- Hf3ZrCN3 [Pmm2]: DFT-PBE D(E) averaged from about 0.2 eV below to about 0.2 eV above EF 0.290 states/eV per atom
- ordered AgInI0.5Cl0.5Br [P4mm]: DFT (LDA) calculated minimum direct energy gap 1.365 eV
- NiO [Fm-3m]: DFT-r2SCAN (remark: not the ground state) mass per unit volume 6.749 g/cm³, average nearest-neighbour interatomic distance 2.095 Å, lattice constant a 4.189 Å, mean Ni-site bond distance (CN = 6) 2.095 Å [experiment: density 6.67 g/cm³ (slightly nickel-deficient), a = 4.17 Å (powder XRD)]
- PtMoS4 [P-6m2]: PBE+D3(BJ) formation energy from the elements -0.39 eV/atom
- CsKHfF6 [P3m1]: DFT-PBEsol electron band mass 0.54 m_0
- B2 CoGa [Pm-3m], +3% (110) biaxial strain, out-of-plane dimension fixed: SevenNet-0 (machine-learned potential) lowest zone-center optical phonon frequency (negative if imaginary) 137.5 cm-1
- La2SSe2 [P-6m2]: DFT (LDA) formation energy from the elements -1.75 eV/atom
- LaSbN2I2 [Pmm2]: PBE+D3(BJ) lattice constant a 3.846 Å, length of lattice vector b 4.182 Å, unit cell dimension c 9.936 Å, mass per unit volume 5.636 g/cm³, average nearest-neighbour interatomic distance 2.518 Å, d_min(Sb–first shell) 2.150 Å
- ordered InAs0.625Sb0.375 [Pmm2], Pmm2 ordering, 54% unlike pairs: PW91 (remark: doubtful: it includes the strain energy of another functional's geometry) energy relative to the Pm ordering -1.354 meV/atom
- WSTe [P-6m2], +1.2% strain applied along the [11-20] axis: SCAN (remark: doubtful: it includes the strain energy of another functional's geometry) strain energy -0.313 meV/atom
- SrLaMn4O7 [P21]: PBE+U lattice constant a 6.407 Å, length of lattice vector b 9.338 Å, unit cell dimension c 6.541 Å, angle between the a and c axes of the conventional cell 90.50 deg
- CrNbN2 [R-3m], 5 GPa: DFT-PBEsol magnetization M 0.46 Bohr magnetons per atom
- WVS2Te2, sheet: DFT-PBE (remark: doubtful) work function Φ 4.64 eV
- sodium carbonate [C2/m]: DFT-PBEsol calculated bandgap energy 3.97 eV
- BaSrIrO4 [I4mm]: DFT-PBEsol lattice constant a 3.945 Å, unit cell dimension c 12.89 Å, mass per unit volume 7.965 g/cm³, average nearest-neighbour interatomic distance 2.152 Å, d_min(O–first shell) 1.978 Å, largest O–ligand distance in the first coordination shell 2.072 Å
- 6H-silicon carbide [P63mc], +1% strain applied along the [11-20] axis: HSE06@PBE calculated minimum direct energy gap 4.139 eV [experiment: unstrained SiC (cubic, F-43m): smallest direct gap 6.0 eV (300 K)]
- Ni2HgSn [P-6m2]: DFT-PBEsol atomic volume 16.8 Å³/atom
- hafnium silicate [P-3m1]: DFT-PBEsol electron band mass 0.93 m_0
- ordered Si0.5Ge0.25Sn0.25 [P3m1], (10-10) in-plane biaxial strain of -1.2%: DFT-PBE unit cell dimension c 13.39 Å, mass per unit volume 4.199 g/cm³, average nearest-neighbour interatomic distance 2.439 Å, d_min(Si–first shell) 2.364 Å, largest Si–ligand distance in the first coordination shell 2.558 Å, out-of-plane strain ε⊥ for the (10-10) orientation 0.632 %
- ordered W0.5Mo0.5SSe [P-6m2]: GFN1-xTB (tight binding) atomic volume 18.2 Å³/atom
- ordered W0.6Mo0.4 [C2/m], (001) in-plane biaxial strain of -1.6%: DFT-PBEsol calculated bandgap energy 0.00 eV
- CZTS [I-42m], +0.8% strain applied along the [001] axis: revPBE+D3(BJ) strain energy 0.192 meV/atom, applied uniaxial stress (σ > 0 for tension) 0.397 GPa
- Pb2Si3Ge5 [I-4m2], on the lattice of Sn2Si3Ge5: DFT-PBEsol DOS at EF 0.058 states/eV per atom
- MoN [P63/mmc], -1% biaxial strain in the (0001) plane: DFT-PBEsol D(E) averaged from about 0.2 eV below to about 0.2 eV above EF 0.366 states/eV per atom, strain energy 4.668 meV/atom, mean in-plane stress σ∥ (positive = tensile) -7.824 GPa